tetragonal Al$_2$BiLaO$_6$ (space group I$\bar{4}$2m) / HSEsol / theoretical energy gap: 3.61 eV
cubic CoMgO$_8$V$_4$ (space group F$\bar{4}$3m), with the lattice vectors of CoMgCr$_4$O$_8$ / DFT-PBEsol / average nearest-neighbor distance ⟨d$_{NN}$⟩: 1.939 angstrom / average distance from the V site to its 6 nearest neighbors: 2.012 angstrom
BN, two-dimensional (2D) nanosheet, biaxially strained in plane by +1.5% / DFT-PBE / average nearest-neighbor distance ⟨d$_{NN}$⟩: 1.472 angstrom / z$_{max}$ − z$_{min}$ of the atomic positions: 0.000 angstrom / smallest first-neighbour distance of boron: 1.472 angstrom / maximum first-shell bond length around boron: 1.472 angstrom
sillimanite (Al2SiO5) (space group Pnma) / PBE+D3 / theoretical energy gap: 5.07 eV [measured: band gap = 9.1 eV (single crystal, XPS valence edge plus core-level electron energy loss onset)]
orthorhombic HfSi$_4$TaTi$_2$ (space group Pmm2), 9 GPa / DFT-PBE / lattice constant a: 3.608 angstrom / b-axis length: 7.489 angstrom / cell parameter along the c axis: 4.390 angstrom / density ρ: 7.945 g cm⁻³ / average nearest-neighbor distance ⟨d$_{NN}$⟩: 2.573 angstrom / smallest first-neighbour distance of titanium: 2.538 angstrom
cubic Al$_2$CdO$_4$ (space group Fd$\bar{3}$m), with the lattice vectors of ZnAl$_2$O$_4$ / DFT-r2SCAN / m$_e$*: 0.38 mₑ
tetragonal CdMgO$_4$Pb$_2$ (space group I4mm), (001) plane strained biaxially by +1.6% / r2SCAN+rVV10+SOC / harmonic average of the effective mass of holes over crystal directions: 1.015 mₑ
cubic FeIn$_2$S$_4$ (space group Fd$\bar{3}$m) / DFT-PBEsol / lattice constant a: 10.50 angstrom / density ρ: 4.748 g cm⁻³ / average nearest-neighbor distance ⟨d$_{NN}$⟩: 2.378 angstrom / smallest first-neighbour distance of iron: 2.281 angstrom / maximum first-shell bond length around iron: 2.281 angstrom [measured: a = 10.598 Å (spinel), density = 4.59 g/cm³ (indite)]
WPF (space group P-6m2) / LAK (remark: doubtful: it includes the strain energy of another functional's geometry) / formation enthalpy: -0.42 eV/atom
tetragonal MoO$_6$W (space group P4mm), 3 GPa / DFT (LDA) / V/N: 13.4 Å^3/atom
orthorhombic AgAu$_2$Sn (space group Pmm2) / DFT (LDA) / theoretical energy gap: 0.00 eV
orthorhombic Au$_3$Ga$_3$Hf$_2$ (space group Amm2) / DFT-PBE (remark: doubtful: it includes the strain energy of another functional's geometry) / formation enthalpy: -0.39 eV/atom
W2S3Te (space group P3m1), +0.5% uniaxial strain along [1-100] / rev-vdW-DF2 / theoretical E$_g$^dir: 0.990 eV
rhombohedral AlGaO$_6$Ti$_2$ (space group R3), (0001) plane strained biaxially by +3% / PET-OMat-S (machine-learned potential) / V/N: 10.6 Å^3/atom
tetragonal Ag$_2$GeMnS$_4$ (space group I$\bar{4}$2m) / DFT-PBEsol (remark: not the ground state) / m$_e$*: 0.14 mₑ
Mo6PtAl (space group Pm-3), +2.25% uniaxial strain along [111] / DFT-PBEsol / lattice constant a: 4.954 angstrom / density ρ: 10.90 g cm⁻³ / average nearest-neighbor distance ⟨d$_{NN}$⟩: 2.515 angstrom / smallest first-neighbour distance of aluminum: 2.743 angstrom / maximum first-shell bond length around aluminum: 2.776 angstrom / strain averaged over the two transverse directions: -0.710 %
2H-ScCuO2 (space group P63/mmc), +1.2% biaxial strain in the (10-10) plane / PET-OMat-S+D3(BJ) (machine-learned potential) (remark: without LO-TO splitting) / ω$_{max}$(Γ): 712 cm⁻¹
tetragonal SeTeZn$_2$ (space group P$\bar{4}$m2), ε$_{biax}$ = +1% in the (100) plane, all other strains zero / DFT-PBEsol / strain energy per atom: 1.399 meV atom⁻¹ / mean in-plane normal stress in the tension-positive convention: 1.300 GPa
Ge$_2$S$_2$SeTe, two-dimensional (2D) nanosheet, biaxially strained in plane by +1.6% / DFT-PBE / density of states within about 0.2 eV of the Fermi energy: 0.322 states/eV per atom / strain energy per atom: 5.049 meV atom⁻¹ / avg. in-plane σ$_{2D}$ (tension > 0): 1.349 N/m
Sn2BiSb3Te8 (space group Cm), -1.5% biaxial strain in the (100) plane / rev-vdW-DF2 / theoretical energy gap: 0.19 eV
GeSc2SeTe3 (space group Imm2) / DFT-r2SCAN / harmonic average of the effective mass of holes over crystal directions: 0.283 mₑ
orthorhombic GeO$_8$Si$_3$ (space group Immm), (010) plane strained biaxially by +3% / DFT-r2SCAN / lowest q = 0 optical phonon frequency ν$_{opt}$ (minus sign if imaginary): 181.7 cm⁻¹
Ge2SSe (space group Pmmn) / MACE-MPA-0 (machine-learned potential) / formation enthalpy: -0.21 eV/atom
HfRu (space group Pm-3m), on the lattice of HfCo / DFT-r2SCAN / density of states within about 0.2 eV of the Fermi energy: 0.184 states/eV per atom / average band velocity magnitude at E$_F$: 8.688 10⁵ m/s / G$_{VRH}$: 127.9 GPa / Young's modulus E in the Hill approximation: 331.3 GPa / elastic constant C$_{11}$: 494.6 GPa / elastic constant C$_{12}$: 157.0 GPa
AlN, sheet, +1.6% biaxial strain in its plane / DFT-PBE / strain energy per atom: 12.95 meV atom⁻¹ / avg. in-plane σ$_{2D}$ (tension > 0): 3.075 N/m
GaInSiGeO7 (space group P1) / B3LYP / theoretical energy gap: 4.57 eV
defect chalcopyrite HgGa2S4 (space group I-4), +2% uniaxial strain along [001] / PBE+D3(BJ) / theoretical energy gap: 1.74 eV [measured: unstrained HgGa2S4 (I-4): band gap = 2.84 eV (300 K, same data interpreted as direct gap, unpolarized, optical measurements)]
trigonal MoS$_4$Se$_4$W$_3$ (space group P3m1), (0001) plane strained biaxially by -1% / PBE+D3(BJ) / perpendicular strain ε$_⊥$ along the (0001) normal: 0.369 %
cubic BiLi$_3$ / PET-OMat-S (machine-learned potential) / V/N: 19.0 Å^3/atom
trigonal SSe$_6$TeZr$_4$ (space group P3m1), ε$_{biax}$ = +1% in the (0001) plane, all other strains zero / PBE+D3(BJ) / density of states within about 0.4 eV of the Fermi energy: 0.164 states/eV per atom / strain energy per atom: 1.829 meV atom⁻¹ / mean in-plane normal stress in the tension-positive convention: 1.173 GPa
cubic MgO$_8$Sc$_4$Zn (space group F$\bar{4}$3m), -1.2% uniaxial deformation along [001] / GLLB-SC / harmonic average of the effective mass of holes over crystal directions: 1.279 mₑ
cubic MgPt$_2$ (space group Fd$\bar{3}$m), with the lattice vectors of NaPt$_2$ / DFT-PBEsol (remark: doubtful) / density of states within about 0.2 eV of the Fermi energy: 0.714 states/eV per atom